Simulation summary

Within MACE-MPA-0 (machine-learned potential), Nb<sub>2</sub>Ru<sub>3</sub> in I4/mmm is found to have a G<sub>Hill</sub> of 46.26 GPa, an aggregate Young's modulus Y (VRH) of 129.6 GPa, a C<sub>11</sub> of 278.2 GPa, a C<sub>12</sub> of 256.5 GPa, a C<sub>13</sub> of 163.8 GPa and a C<sub>33</sub> of 262.9 GPa.
Within DFT (r2SCAN), Hf2PtNiSi2 in R3m (on the lattice of Ti2PtNiSi2) is found to have a G<sub>Hill</sub> of 100.7 GPa, an aggregate Young's modulus Y (VRH) of 267.1 GPa, a C<sub>11</sub> of 388.1 GPa, a C<sub>12</sub> of 196.3 GPa and a C<sub>13</sub> of 184.1 GPa.
Ti3HfO in Pm-3m was studied in SevenNet-0 (machine-learned potential), where its G<sub>Hill</sub> equals 18.92 GPa, its aggregate Young's modulus Y (VRH) equals 54.74 GPa, its C<sub>11</sub> equals 179.1 GPa, its C<sub>12</sub> equals 168.1 GPa, its C<sub>44</sub> equals 40.38 GPa and its Poisson's ratio (Hill) equals 0.447.
Within DFT (PBEsol), Cs<sub>2</sub>LiInCl<sub>6</sub> in Fm-3m is found to have a G<sub>Hill</sub> of 13.54 GPa, an aggregate Young's modulus Y (VRH) of 34.36 GPa, a C<sub>11</sub> of 39.13 GPa, a C<sub>12</sub> of 17.51 GPa and a C<sub>44</sub> of 15.75 GPa.
Pb<sub>3</sub>HgSe<sub>2</sub>Te<sub>2</sub> in R-3m was studied in GFN1-xTB (tight binding), where its G<sub>Hill</sub> equals 39.48 GPa, its aggregate Young's modulus Y (VRH) equals 102.8 GPa, its C<sub>11</sub> equals 127.5 GPa, its C<sub>12</sub> equals 47.75 GPa, its C<sub>13</sub> equals 76.89 GPa and its C<sub>33</sub> equals 124.9 GPa.
HfAgSi2 in P4/nmm (on the lattice of HfCuSi2) was studied in hybrid DFT (HSE06), where its G<sub>Hill</sub> equals 101.3 GPa, its aggregate Young's modulus Y (VRH) equals 258.2 GPa, its C<sub>11</sub> equals 309.9 GPa, its C<sub>12</sub> equals 185.1 GPa, its C<sub>13</sub> equals 123.3 GPa and its C<sub>33</sub> equals 257.3 GPa.
Within PET-OMat-S (machine-learned potential), PdAuSn<sub>6</sub> in R-3 is found to have a G<sub>Hill</sub> of 15.60 GPa, an aggregate Young's modulus Y (VRH) of 42.90 GPa, a Poisson's ratio (Hill) of 0.375, a longitudinal wave velocity of the polycrystalline aggregate of 3.072 km/s, a polycrystalline transverse sound velocity of 1.373 km/s and a Debye temperature from elastic wave velocities of 156.7 K.
Ga<sub>3</sub>AlN<sub>3</sub>Sb in Pm was studied in PET-MAD-S 1.6 (machine-learned potential), where its G<sub>Hill</sub> equals 29.19 GPa, its aggregate Young's modulus Y (VRH) equals 76.50 GPa, its Poisson's ratio (Hill) equals 0.310, its longitudinal wave velocity of the polycrystalline aggregate equals 4.475 km/s, its polycrystalline transverse sound velocity equals 2.346 km/s and its Debye temperature from elastic wave velocities equals 312.3 K.
Within PET-OMAD-S (machine-learned potential), ordered MgHf<sub>0.5</sub>Ti<sub>0.5</sub>N<sub>2</sub> in P-1 (ordered variant in P-1) is found to have a G<sub>Hill</sub> of 143.1 GPa, an aggregate Young's modulus Y (VRH) of 345.2 GPa, a highest Γ-point phonon frequency of the simulation cell of 699.6 cm⁻¹, a Poisson's ratio (Hill) of 0.206, a longitudinal wave velocity of the polycrystalline aggregate of 7.652 km/s and a polycrystalline transverse sound velocity of 4.656 km/s.
Within PET-OMat-S (machine-learned potential), ordered Ta<sub>0.75</sub>Nb<sub>0.25</sub>Mo in P4/mmm is found to have a G<sub>Hill</sub> of 58.28 GPa, an aggregate Young's modulus Y (VRH) of 160.6 GPa, a C<sub>11</sub> of 292.2 GPa, a C<sub>12</sub> of 207.9 GPa, a C<sub>13</sub> of 157.6 GPa and a C<sub>33</sub> of 345.1 GPa.
ordered Ga<sub>0.5</sub>Al<sub>0.5</sub>P<sub>0.5</sub>Sb<sub>0.5</sub> in Pmc2<sub>1</sub> (at the lattice parameters of GaAlAsSb) was studied in PET-OMat-S (machine-learned potential), where its G<sub>Hill</sub> equals 33.30 GPa, its aggregate Young's modulus Y (VRH) equals 79.48 GPa, its Poisson's ratio (Hill) equals 0.193, its longitudinal wave velocity of the polycrystalline aggregate equals 4.763 km/s, its polycrystalline transverse sound velocity equals 2.937 km/s and its Debye temperature from elastic wave velocities equals 322.3 K.
Within MEAM (force field), MnCo<sub>2</sub>Ni<sub>8</sub> in C2/m is found to have a G<sub>Hill</sub> of 83.58 GPa, an aggregate Young's modulus Y (VRH) of 218.7 GPa, a Poisson's ratio (Hill) of 0.308, a longitudinal wave velocity of the polycrystalline aggregate of 5.879 km/s, a polycrystalline transverse sound velocity of 3.094 km/s and a Debye temperature from elastic wave velocities of 461.6 K.
Within PBEsol+D3, ZnBi<sub>2</sub>Te in R3m (at the lattice parameters of ZnSb<sub>2</sub>Te) is found to have a G<sub>Hill</sub> of 10.47 GPa, an aggregate Young's modulus Y (VRH) of 29.62 GPa, a C<sub>11</sub> of 73.22 GPa, a C<sub>12</sub> of 49.68 GPa, a C<sub>13</sub> of 45.58 GPa and a C<sub>33</sub> of 91.70 GPa.
Within PET-OMAD-S (machine-learned potential), In<sub>5</sub>GaN<sub>5</sub>As in P3m1 is found to have a G<sub>Hill</sub> of 29.60 GPa, an aggregate Young's modulus Y (VRH) of 81.49 GPa, a C<sub>11</sub> of 155.0 GPa, a C<sub>12</sub> of 87.50 GPa, a C<sub>13</sub> of 78.46 GPa and a C<sub>33</sub> of 193.6 GPa.
Within EAM (force field), Pd6AuCu in P4/mmm is found to have a G<sub>Hill</sub> of 45.26 GPa, an aggregate Young's modulus Y (VRH) of 125.3 GPa, a C<sub>11</sub> of 214.8 GPa, a C<sub>12</sub> of 163.5 GPa, a C<sub>13</sub> of 164.5 GPa and a C<sub>33</sub> of 213.2 GPa.
Within PET-OMAD-S (machine-learned potential), Al2PAs in R3m is found to have a G<sub>Hill</sub> of 38.60 GPa, an aggregate Young's modulus Y (VRH) of 99.00 GPa, a Poisson's ratio (Hill) of 0.282, a Vickers hardness (empirical model) of 5.829 GPa, a longitudinal wave velocity of the polycrystalline aggregate of 6.441 km/s and a polycrystalline transverse sound velocity of 3.547 km/s.
Y<sub>4</sub>Zn<sub>3</sub>Ga in R-3m was studied in PET-OMat-S (machine-learned potential), where its G<sub>Hill</sub> equals 34.73 GPa, its aggregate Young's modulus Y (VRH) equals 86.84 GPa, its C<sub>11</sub> equals 111.4 GPa, its C<sub>12</sub> equals 34.77 GPa, its C<sub>13</sub> equals 27.31 GPa and its C<sub>33</sub> equals 119.8 GPa.
Ca3PClBr2 in P4/mmm was studied in SevenNet-0+D3(BJ) (machine-learned potential), where its G<sub>Hill</sub> equals 22.13 GPa, its aggregate Young's modulus Y (VRH) equals 57.28 GPa, its C<sub>11</sub> equals 105.0 GPa, its C<sub>12</sub> equals 18.81 GPa, its C<sub>13</sub> equals 17.88 GPa and its C<sub>33</sub> equals 98.42 GPa.
C<sub>10</sub>H<sub>8</sub>N<sub>2</sub>O<sub>2</sub>Se in P-1 was studied in rVV10, where its G<sub>Hill</sub> equals 4.33 GPa, its aggregate Young's modulus Y (VRH) equals 11.82 GPa, its Poisson's ratio (Hill) equals 0.366 and its m<sub>h</sub>* (harmonic average over directions) equals 2.242 m0.
ordered Ba<sub>0.5</sub>Ca<sub>0.5</sub>InBi<sub>2</sub> in Imma was studied in PET-OMAD-S (machine-learned potential), where its G<sub>Hill</sub> equals 9.00 GPa, its aggregate Young's modulus Y (VRH) equals 24.94 GPa, its Poisson's ratio (Hill) equals 0.385, its longitudinal wave velocity of the polycrystalline aggregate equals 2.389 km/s, its polycrystalline transverse sound velocity equals 1.033 km/s and its Debye temperature from elastic wave velocities equals 111.1 K.
cobalt monosilicide (CoSi) in P2<sub>1</sub>3 (at the lattice parameters of VSi) was studied in DFT (r2SCAN), where its G<sub>Hill</sub> equals 51.32 GPa, its aggregate Young's modulus Y (VRH) equals 52.83 GPa, its C<sub>11</sub> equals 52.72 GPa, its C<sub>12</sub> equals -12.96 GPa, its C<sub>44</sub> equals 69.24 GPa and its Poisson's ratio (Hill) equals -0.485. Experimentally, unstrained CoSi (P213) has a C11 of 354.3 GPa (single crystal, 6.5 K, sound velocities), a C12 of 131.3 GPa (single crystal, 300 K) and a C44 of 115.9 GPa (single crystal, 300 K).
GeSb<sub>4</sub>Se<sub>7</sub> in P-3m1 was studied in BEEF-vdW, where its G<sub>Hill</sub> equals 12.31 GPa, its aggregate Young's modulus Y (VRH) equals 30.01 GPa, its C<sub>11</sub> equals 72.73 GPa, its C<sub>12</sub> equals 18.67 GPa and its C<sub>13</sub> equals 6.43 GPa.
MgSc<sub>2</sub>Co in P4/mmm was studied in PET-OMat-S (machine-learned potential), where its G<sub>Hill</sub> equals 34.50 GPa, its aggregate Young's modulus Y (VRH) equals 87.31 GPa, its C<sub>11</sub> equals 132.9 GPa, its C<sub>12</sub> equals 33.90 GPa, its C<sub>13</sub> equals 44.05 GPa and its C<sub>33</sub> equals 69.58 GPa.
Within PET-MAD-S 1.6 (machine-learned potential), LaZrAgN in Cmcm is found to have a G<sub>Hill</sub> of 43.59 GPa, an aggregate Young's modulus Y (VRH) of 110.9 GPa, a Poisson's ratio (Hill) of 0.272, a longitudinal wave velocity of the polycrystalline aggregate of 4.340 km/s, a polycrystalline transverse sound velocity of 2.430 km/s and a Debye temperature from elastic wave velocities of 297.7 K.